According to PBEsol, Al5 P4 Sb1 in #44 has a polycrystalline longitudinal elastic wave velocity v_l of 6.811 km/s, a speed of sound (shear waves, polycrystal) of 3.797 km/s and a Debye temperature derived from elastic moduli of 449.4 K.
According to r²SCAN, Co1 O6 Te2 Zn1 in #14 has a polycrystalline longitudinal elastic wave velocity v_l of 4.957 km/s, a speed of sound (shear waves, polycrystal) of 2.769 km/s and a Debye temperature derived from elastic moduli of 399.5 K.
According to PET-OMat-S (machine-learned potential), Fe₂Rh₆B (iron rhodium boride) in #225 has a polycrystalline longitudinal elastic wave velocity v_l of 5.817 km/s, a speed of sound (shear waves, polycrystal) of 2.767 km/s and a Debye temperature derived from elastic moduli of 392.4 K.
According to HSE06, Mg₆NiO₈ (magnesium nickel oxide) in #225 has a polycrystalline longitudinal elastic wave velocity v_l of 8.995 km/s, a speed of sound (shear waves, polycrystal) of 5.484 km/s and a Debye temperature derived from elastic moduli of 848.5 K.
At the HSE06 level, intermetallic Ti₂VPt in #40 shows a polycrystalline longitudinal elastic wave velocity v_l of 5.795 km/s, a speed of sound (shear waves, polycrystal) of 3.106 km/s and a Debye temperature derived from elastic moduli of 419.4 K.
At the SevenNet-l3i5+D3(BJ) (machine-learned potential) level, half-Heusler TiCoAs in #216 shows a polycrystalline longitudinal elastic wave velocity v_l of 5.416 km/s, a speed of sound (shear waves, polycrystal) of 2.708 km/s and a Debye temperature derived from elastic moduli of 371.9 K.
According to LDA, cubic Ca₃PCl₃ has a polycrystalline longitudinal elastic wave velocity v_l of 6.037 km/s, a speed of sound (shear waves, polycrystal) of 3.540 km/s and a Debye temperature derived from elastic moduli of 403.2 K.
At the PBEsol level, intermetallic MnRe₃Al₂ in #38 (remark: doubtful: it relaxed to a cell whose proportions differ from the given one's by over 8%) shows a polycrystalline longitudinal elastic wave velocity v_l of 5.673 km/s, a speed of sound (shear waves, polycrystal) of 3.171 km/s and a Debye temperature derived from elastic moduli of 441.6 K.
According to PBEsol, Sc3Cu3Se4S2 in Cm has a polycrystalline longitudinal elastic wave velocity v_l of 5.074 km/s, a speed of sound (shear waves, polycrystal) of 2.596 km/s and a Debye temperature derived from elastic moduli of 322.9 K.
At the PBEsol level, Ge1 Ni1 Si1 Y6 in #174 shows a polycrystalline longitudinal elastic wave velocity v_l of 4.408 km/s, a speed of sound (shear waves, polycrystal) of 2.284 km/s and a Debye temperature derived from elastic moduli of 264.6 K.
At the PBEsol level, intermetallic MnFeAl₂ in #63 shows a polycrystalline longitudinal elastic wave velocity v_l of 6.806 km/s, a speed of sound (shear waves, polycrystal) of 3.533 km/s and a Debye temperature derived from elastic moduli of 514.0 K.
At the PBEsol level, rock-salt KCl in #225 shows a polycrystalline longitudinal elastic wave velocity v_l of 3.995 km/s, a speed of sound (shear waves, polycrystal) of 2.228 km/s and a Debye temperature derived from elastic moduli of 237.3 K. As measured, it has a longitudinal speed of sound of 3.92 km/s (298 K), a transverse speed of sound of 2.175 km/s (295 K, Voigt-Reuss-Hill average of measured elastic constants) and a Debye temperature of 233 K.
According to SevenNet-0 (machine-learned potential), intermetallic NbIr₃ in #166 has a polycrystalline longitudinal elastic wave velocity v_l of 4.604 km/s, a speed of sound (shear waves, polycrystal) of 1.825 km/s and a Debye temperature derived from elastic moduli of 248.8 K.
At the MACE-MPA-0 (machine-learned potential) level, pyrite-type ZnO₂ shows a polycrystalline longitudinal elastic wave velocity v_l of 6.270 km/s, a speed of sound (shear waves, polycrystal) of 3.109 km/s and a Debye temperature derived from elastic moduli of 477.9 K.
According to SevenNet-0 (machine-learned potential), LuAlF₆ (lutetium aluminum fluoride) in #225 has a polycrystalline longitudinal elastic wave velocity v_l of 6.170 km/s, a speed of sound (shear waves, polycrystal) of 3.333 km/s and a Debye temperature derived from elastic moduli of 445.5 K.
According to PBEsol, intermetallic La₆Ag₃Au in #38 has a polycrystalline longitudinal elastic wave velocity v_l of 2.945 km/s, a speed of sound (shear waves, polycrystal) of 1.554 km/s and a Debye temperature derived from elastic moduli of 171.8 K.
At the r²SCAN level, NaAg₃ZrS₄ (sodium silver zirconium sulfide) in #215 shows a polycrystalline longitudinal elastic wave velocity v_l of 3.563 km/s.
According to PET-OMat-S (machine-learned potential), SrLaCoH₆ (strontium lanthanum cobalt hydride) in #216 has a polycrystalline longitudinal elastic wave velocity v_l of 4.642 km/s, a speed of sound (shear waves, polycrystal) of 2.577 km/s and a Debye temperature derived from elastic moduli of 383.6 K.
According to PBEsol, Al4 As3 In1 Sb2 in #44 has a polycrystalline longitudinal elastic wave velocity v_l of 4.861 km/s, a speed of sound (shear waves, polycrystal) of 2.696 km/s and a Debye temperature derived from elastic moduli of 300.3 K.
At the r²SCAN level, Mg3 Sn3 Ta1 Zn3 Zr2 in #2 shows a polycrystalline longitudinal elastic wave velocity v_l of 4.829 km/s, a speed of sound (shear waves, polycrystal) of 2.813 km/s and a Debye temperature derived from elastic moduli of 348.1 K.
At the MACE-MPA-0 (machine-learned potential) level, B2Al8P2SbAs7 in Pm shows a polycrystalline longitudinal elastic wave velocity v_l of 5.899 km/s, a speed of sound (shear waves, polycrystal) of 3.058 km/s and a Debye temperature derived from elastic moduli of 366.0 K.
At the PBEsol level, Hf2 O8 Si1 Sn1 in #44 shows a polycrystalline longitudinal elastic wave velocity v_l of 6.725 km/s, a speed of sound (shear waves, polycrystal) of 3.566 km/s and a Debye temperature derived from elastic moduli of 530.8 K.
At the PET-OMat-S (machine-learned potential) level, Al2 As6 Ga6 N1 P1 in #38 shows a polycrystalline longitudinal elastic wave velocity v_l of 5.187 km/s, a speed of sound (shear waves, polycrystal) of 3.009 km/s and a Debye temperature derived from elastic moduli of 358.5 K.
According to PBEsol, intermetallic Ca₄Cd₃Ag in #229 has a polycrystalline longitudinal elastic wave velocity v_l of 3.560 km/s, a speed of sound (shear waves, polycrystal) of 1.919 km/s and a Debye temperature derived from elastic moduli of 214.9 K.